Computed values

| formula | space group | case | functional | remark | calculated energy gap [eV] | observed |
|---|---|---|---|---|---|---|
| antifluorite Li2O | - | +0.5% axial strain in the [001] direction | DD-RSH-CAM | - | 8.85 | unstrained Li2O (Fm-3m): band gap 8.0 eV (single crystal) |
| rhombohedral InGaNAs | R3m | - | HSE06 | - | 0.00 | - |
| trigonal Ba2CaSe3 | P-3m1 | with the lattice vectors of Ba2CaS3 | HSE06 | - | 2.51 | - |
| Li2ReBr6 | R-3 | - | PBEsol | not the ground state | 0.79 | - |
| tetragonal Sc3WZn2 | P4/mmm | - | r2SCAN | - | 0.00 | - |
| matlockite-type BaFBr | P4/nmm | - | revM06 | - | 7.66 | band gap 8.3 eV (excitation spectrum threshold) |
| Ca4Cd2SbAsBi2 | Cm | - | evGW0@r²SCAN | - | 0.93 | - |
| monoclinic Au2HgSiS3Se | Cm | - | r2SCAN | - | 0.70 | - |
| tetragonal InAl2P3 | I-4m2 | - | HSE06 | - | 2.27 | - |
| half-Heusler HfPtGe | F-43m | at 5 GPa | HSE06 | - | 1.60 | - |
| tetragonal Hf2Si | I4/mcm | - | HSE12s | - | 0.00 | - |
| rhombohedral GeSi8C | R3m | - | rev-vdW-DF2 | - | 0.00 | - |
| orthorhombic FrK4Br5 | Immm | +3.6% axial strain in the [010] direction | r²SCAN+D3(BJ) | - | 4.75 | - |
| rhombohedral FePbF6 | R-3 | with the lattice vectors of FeSnF6 | HSE06 | doubtful | 0.55 | - |
| cubic perovskite BaMoO3 | - | +0.5% axial strain in the [001] direction | HSE06 | - | 0.00 | - |
| trigonal Ca3Hf2PbO9 | P-3m1 | - | PBEsol0 | - | 5.35 | - |
| triclinic AgMnInS3 | P1 | ε_biax = +2% in the (001) plane, all other strains zero | PBEsol | - | 0.55 | - |
| hexagonal Ag3AlB8 | P6/mmm | with the lattice vectors of Mg3AlB8 | LDA | - | 0.00 | - |
| tetragonal MnFeAl2 | P4/mmm | under biaxial strain of +1% in the (100) plane | HSE06 | - | 0.00 | - |
| orthorhombic SrZn2 | Imma | with the lattice vectors of SrAl2 | HSE06 | - | 0.00 | - |
| tetragonal SrGa2SiN4 | I-42m | - | TASK | - | 2.21 | - |
| trigonal CdZn3S3Te | P3m1 | +1.5% axial strain in the [1-100] direction | DD-r²SCANH | - | 1.53 | - |
| MgZn3Te4 | P3m1 | - | HSE06 | - | 2.23 | MgZn3Te4 (alloy, F-43m): band gap 2.4 eV (UV-vis-NIR transmittance) |
| ZrAlSe | P4/nmm | on the lattice of ZrGaSe | SCAN+rVV10 | - | 0.00 | - |
| CsBeBr2Cl | Cmc21 | - | DD-RSH-CAM | - | 7.98 | - |
| orthorhombic CsKCu2Cd2S4 | Cmm2 | - | HSE06 | - | 3.00 | - |
| hexagonal Sc2Te | P63mc | - | PBEsol | - | 0.00 | - |
| Ag3As | Pmmn | - | HSE06 | - | 0.00 | - |
| rhombohedral Ag2InSnSb2 | R3m | - | HSEsol | - | 0.00 | - |
| 4H-ZnS | P63mc | +2.4% biaxial strain in the (0001) plane | MN15 | - | 4.70 | unstrained ZnS (4H, P63mc): band gap 3.85 eV |
| ScTiRe4 | F-43m | on the lattice of ScTiMn4 | LDA+SOC | - | 0.00 | - |
| zinc-blende SiGe | F-43m | - | TASK | - | 1.12 | Si0.5Ge0.5 (alloy, amorphous): optical gap 1.43 eV (film, hydrogenated a-Si,Ge:H, about 50 at.% Ge, magnetron sputtered, Tauc plot) |